Computed values

Q: What does r²SCAN give for BiTa<sub>3</sub>O<sub>9</sub> (P2<sub>1</sub>/m)?
A: The bismuth 6s occupation number per atom is 1.9, the centroid of the occupied Bi 6s PDOS (E<sub>VBM</sub> = 0) is -8.00 eV, the bismuth 6p occupation number per atom is 1.1, the centroid of the occupied Bi 6p PDOS (E<sub>VBM</sub> = 0) is -3.87 eV, the tantalum 5d occupation number per atom is 2.3 and the centroid of the occupied Ta 5d PDOS (E<sub>VBM</sub> = 0) is -3.86 eV.

Task: estimate the r²SCAN result for CuVS<sub>3</sub> (Pnma).
Answer: copper 3d occupation number per atom 9.5, centroid of the occupied Cu 3d PDOS (E<sub>VBM</sub> = 0) -2.88 eV, vanadium 3d occupation number per atom 3.7, centroid of the occupied V 3d PDOS (E<sub>VBM</sub> = 0) -2.89 eV, sulfur 3p occupation number per atom 4.5 and centroid of the occupied S 3p PDOS (E<sub>VBM</sub> = 0) -3.36 eV

Task: estimate the r²SCAN result for LiAg (I4<sub>1</sub>/amd).
Answer: Im ε<sub>inter</sub> at ħω = 3 eV 2.0 and Im ε<sub>inter</sub> at ħω = 5 eV 3.4

Task: estimate the r²SCAN result for YbIrGe (Pnma).
Answer: EFG V<sub>zz</sub> (Ge) 5.38 ×10²¹ V/m², (V<sub>xx</sub> − V<sub>yy</sub>)/V<sub>zz</sub> at the Ge site 0.23, size of the Ge NMR quadrupolar coupling C<sub>Q</sub> 25.5 MHz and highest-frequency Ge NQR line 4.23 MHz

Q: What does r²SCAN give for V<sub>6</sub>RuGa (Pm-3)?
A: The EFG V<sub>zz</sub> (V) is -3.71 ×10²¹ V/m², the (V<sub>xx</sub> − V<sub>yy</sub>)/V<sub>zz</sub> at the V site is 0.36, the size of the V NMR quadrupolar coupling C<sub>Q</sub> is 4.67 MHz, the highest-frequency V NQR line is 0.988 MHz, the EFG V<sub>zz</sub> (Ru) is 0.00 ×10²¹ V/m² and the EFG V<sub>zz</sub> (Ga) is 0.00 ×10²¹ V/m².

Task: estimate the HSE06 result for NdOI (P4/nmm) (remark: 4f levels left out).
Answer: theoretical E<sub>g</sub> (direct) 4.72 eV, theoretical band gap including spin-orbit coupling 4.29 eV and theoretical E<sub>g</sub>^dir (with SOC) 4.39 eV

Task: estimate the r2SCAN+U shifted to the HSE06 gap result for VPO<sub>4</sub> (P6<sub>3</sub>mc).
Answer: direct absorption edge (α = 1 μm⁻¹) 3.70 eV, theoretical excess of the optical onset over the energy gap 0.04 eV, direct absorption edge (α = 10 μm⁻¹) 3.98 eV, 589 nm absorption coefficient due to k-conserving transitions 0.00 per μm and limiting efficiency of a 0.5-micrometre-thick solar cell based on the direct absorption spectrum 0.5 %

Task: estimate the r²SCAN result for TlCrOsO6 (P312).
Answer: formation energy from the elements -1.4 eV atom⁻¹

Q: What does r²SCAN give for LaPdAu<sub>4</sub> (F-43m)?
A: The gold 5d occupation number per atom is 9.6 and the occupied Au 5d band center relative to the Fermi level is -4.92 eV.

Task: estimate the HSE06 result for SrBiMn2O6 (I4mm).
Answer: max abs(m) in Mn atomic spheres 3.11 μB

Task: estimate the r²SCAN result for Rb<sub>2</sub>CaP<sub>2</sub>O<sub>6</sub> (R-3m).
Answer: EFG V<sub>zz</sub> (Rb) 4.71 ×10²¹ V/m², (V<sub>xx</sub> − V<sub>yy</sub>)/V<sub>zz</sub> at the Rb site 0.00, size of the Rb NMR quadrupolar coupling C<sub>Q</sub> 15.2 MHz, highest-frequency Rb NQR line 7.60 MHz, EFG V<sub>zz</sub> (Ca) 1.10 ×10²¹ V/m² and (V<sub>xx</sub> − V<sub>yy</sub>)/V<sub>zz</sub> at the Ca site 0.00

Task: estimate the r2SCAN+rVV10 result for CsGeSbTe<sub>3</sub> (P2<sub>1</sub>/m).
Answer: electron effective mass m<sub>e</sub>* along the b direction 0.12 m_0, electron effective mass at 3° from the a axis 0.85 m_0 and effective electron mass at 3° to the ab-plane normal 5.0 m_0

Task: estimate the r²SCAN result for Sc3Hf2Sb3 (P63/mcm).
Answer: rigidity modulus 50.5 GPa, elastic modulus 129 GPa, ν 0.28, density 7.93 g/cm3, modulus of hydrostatic compression 96.1 GPa and universal anisotropy index A^U 0.34

Task: estimate the r2SCAN+rVV10 result for La<sub>4</sub>ScTe<sub>7</sub> (Cm).
Answer: occupied Te 5s band center relative to the Fermi level -11.65 eV, tellurium 5p occupation number per atom 4.5 and occupied Te 5p band center relative to the Fermi level -3.29 eV

Q: What does r2SCAN+U give for β-LiFePO<sub>4</sub>?
A: The θ<sub>CW</sub> is -23 K.
In experiments on LiFePO4 (Pnma), the Curie-Weiss temperature is -78 K (give or take 15, a mean over directions, from the magnetic susceptibility, on a single crystal).

Q: What does r²SCAN give for CaRuO4 (I41/amd)?
A: The ΔE to next VB (same spin) is 0.08 eV.

Task: estimate the r²SCAN result for VMnAs<sub>2</sub> (Pnnm).
Answer: net spin moment 1.4 Bohr magnetons per atom

Q: What does r²SCAN give for Pd4Ge3Si (Pm)?
A: The Drude plasma energy ħΩ_p is 5.07 eV, the rms Fermi velocity ⟨v_F²⟩^(1/2) is 7.91 ×10⁵ m/s, the bulk resistivity × electron mean free path is 15.7 ×10⁻¹⁶ Ω m², the lowest free-carrier plasma energy is 4.62 eV, the maximum plasma energy ħω_p is 5.48 eV and the ρλ along the most favorable axis is 13.1 ×10⁻¹⁶ Ω m².

Q: What does r²SCAN give for Eu2ThH8 (europium thorium hydride) (Immm)?
A: The hole effective mass along b is 11 m_0, the hole effective mass along [100] is 12 m_0 and the hole eff. mass (c direction) is 35 m_0.

Q: What does r²SCAN give for NaTl<sub>4</sub>Np<sub>3</sub>O<sub>12</sub> (Im-3m)?
A: The average volume per atom is 16 A^3/atom.

Q: What does r2SCAN + spin-orbit coupling give for Cs<sub>2</sub>CuAs (Cmcm)?
A: The r2SCAN gap with SOC is 1.13 eV.

Q: What does r²SCAN give for Ca<sub>2</sub>Au<sub>3</sub>Al<sub>5</sub> (Cmc2<sub>1</sub>)?
A: The ρλ product along the least favorable axis is 57.4 ×10⁻¹⁶ Ω m².

Q: What does r²SCAN give for Fe15Ge (Cmmm)?
A: The average volume per atom is 12 A^3/atom.

Task: estimate the r2SCAN+rVV10 result for HgCdIn2I4 (C2/m).
Answer: mercury 5d occupation number per atom 10, centroid of the occupied Hg 5d PDOS (E<sub>VBM</sub> = 0) -6.35 eV, cadmium 4d occupation number per atom 10, centroid of the occupied Cd 4d PDOS (E<sub>VBM</sub> = 0) -9.08 eV, indium 5s occupation number per atom 1.9 and centroid of the occupied In 5s PDOS (E<sub>VBM</sub> = 0) -3.56 eV